r²SCAN+rVV10 predicts that BiSbS3 [R3m] has a theoretical band gap of 0.6 eV.

LDA predicts that SnSiGe2O8 [P-1, no. 2] has a theoretical band gap of 1.5 eV.

HSE06 gives the (100) facet of Sr2HfZrO6 [I4/m, no. 87] (d_slab = 8.6 Å) a theoretical band gap of 5.1 eV.

Experiment gives bulk SrSi2 (P4132) a band gap of 0.04 eV (infrared optical conductivity). PW91 gives the (11-20) surface of SrSi2 [R-3m] (5.8 Å film) a theoretical band gap of 0.0 eV.

GFN1-xTB (tight binding) predicts that Ta2NbSi9C12 [P31m, no. 157] has a theoretical band gap of 0.0 eV.

LDA gives the (11-20) surface of CoAgAs2 [P-3m1] (7.6 Å film) a theoretical band gap of 0.0 eV.

Measurements on GeSe (Pnma) find a band gap of 1.26 eV (nanostructure, 4 layers, diffuse reflectance). HSE06 gives a nanosheet of α-germanium monoselenide (1L nanosheet) a theoretical band gap of 1.6 eV.

HSE06 gives the (0001) facet of hexagonal-diamond germanium [P6_3/mmc, no. 194] (13.4 Å thick hydrogen-passivated film) a theoretical band gap of 0.6 eV.